{"formula": "ordered NbSSe₀.₅Te₀.₅", "sg": "P3m1", "case": "P3m1 configuration, 31% heteroatomic pairs", "xc": "PBE+D3(BJ)", "V/N [Å³ per atom]": 20.9}
{"formula": "tetragonal PdO", "sg": "P42/mmc", "observed": "volume = 12.23 Å³/atom (diffraction)", "xc": "LDA", "V/N [Å³ per atom]": 12.0}
{"formula": "ordered HgS₀.₅Se₀.₅", "sg": "P3m1", "case": "under biaxial strain of -2.4% in the (0001) plane", "xc": "Stillinger-Weber (force field)", "V/N [Å³ per atom]": 25.9}
{"formula": "Cr₃O", "sg": "P3̄1c", "case": "uniaxial strain ∥ [0001]: -1.2%", "xc": "CHGNet 0.3.0 (machine-learned potential)", "V/N [Å³ per atom]": 10.0}
{"formula": "Ag₆CTe", "sg": "P6̄m2", "xc": "PET-OMat-S (machine-learned potential)", "V/N [Å³ per atom]": 19.8}
{"formula": "ZrOSe", "sg": "P4/nmm", "xc": "RPBE", "V/N [Å³ per atom]": 15.4}
{"formula": "Cs2LiLaI6", "sg": "Fm-3m", "xc": "RPBE", "V/N [Å³ per atom]": 50.2}
{"formula": "Zr₂WHfSi₄", "sg": "Pm", "xc": "LDA", "V/N [Å³ per atom]": 15.9}